Simulation summary

Q: What does r²SCAN give for FrKBr2 (space group R-3m)?
A: The static relative permittivity is 5.3.

Task: estimate the MS-B86bl result for A15 Cr3Pt (space group Pm-3n).
Answer: density of electronic states g(E) within roughly 0.2 eV on either side of the Fermi level 1.447 states/eV per atom

Q: What does LC-ωPBE give for Li2SiSeS2 (space group Cc)?
A: The arithmetic mean of the Voigt and Reuss shear moduli is 18.61 GPa, the modulus of elasticity (Hill average) is 48.04 GPa, the maximum zone-centre phonon frequency ω_max of the modelled cell is 619.8 cm^-1, the ΔE_mix vs. Cc Li2SiSe3 and Cc Li2SiS3 is -9.329 meV per atom, the polycrystalline Poisson's ratio ν (Hill average) is 0.291 and the speed of sound (longitudinal, polycrystalline) is 4.984 km s⁻¹.

Task: estimate the r²SCAN result for MoPt2Se4Te2 (space group P-3m1).
Answer: density of electronic states g(E) within roughly 0.2 eV on either side of the Fermi level 0.310 states/eV per atom, DOS spin polarization near E_F 60.85 % and maximum local spin moment 2.292 μB

Q: What does GGA-PBEsol give for RhPd3 (space group I4/mmm) (fixed RhCu3 cell)?
A: The ab-plane electron-phonon resistivity at room temperature is 6.169 micro-ohm cm, the phonon resistivity ρ_ph parallel to c at room temperature is 8.966 micro-ohm cm, the electron-phonon coupling constant λ is 0.310 and the conduction-electron mean free path at room temperature is 7.773 nm.

Task: estimate the r²SCAN result for VNb2W3 (space group P4/mmm).
Answer: softest optical mode frequency at q = 0 (negative if unstable) 67.07 cm^-1

Task: estimate the HSE result for CuNb2Sb3 (space group P-4m2) (uniaxial strain ∥ [001]: -1.5%).
Answer: computed bandgap energy 0.00 eV

Q: What does GGA-PBEsol give for Ag2CdSiSe3Te (space group Cm)?
A: The volume is 26.2 A^3/atom.

Q: What does WC give for HfTi2In (space group P4/mmm)?
A: The density of electronic states g(E) within roughly 0.2 eV on either side of the Fermi level is 0.979 states/eV per atom.

Task: estimate the HSE result for LuCuOS (space group Cmme) (remark: without LO-TO splitting).
Answer: top zone-centre optical mode 567 cm^-1

Q: What does r²SCAN give for Ta6ZnGa2Al3 (space group C2)?
A: The mean nearest-neighbour (NN) distance of zinc for a coordination number of 11 is 2.782 Å and the mean nearest-neighbour (NN) distance of gallium for a coordination number of 11 is 2.794 Å.

Task: estimate the GW (G₀W₀@r2SCAN) result for MgZnO2 (space group P4/mmm) (+1% uniaxial strain along [110]).
Answer: computed lowest direct band-gap energy E_dir 4.969 eV
Experiment gives MgZnO2 (alloy, P63mc) a band gap of 4.5 eV (film).

Q: What does HSE give for NiCuP2 (space group P-3m1)?
A: The ΔH_f is -0.19 eV/atom.

Q: What does r2SCAN+SOC give for CoNiAl2 (space group P4/mmm)?
A: The magnetic moment per atom is 0.25 μ_B/atom.

Task: estimate the r2SCAN+SOC result for Al2In2NP3 (space group Cm).
Answer: volume 20.0 A^3/atom

Q: What does HSE give for MoPt2S6 (space group C2/m)?
A: The maximum local spin moment is 1.550 μB.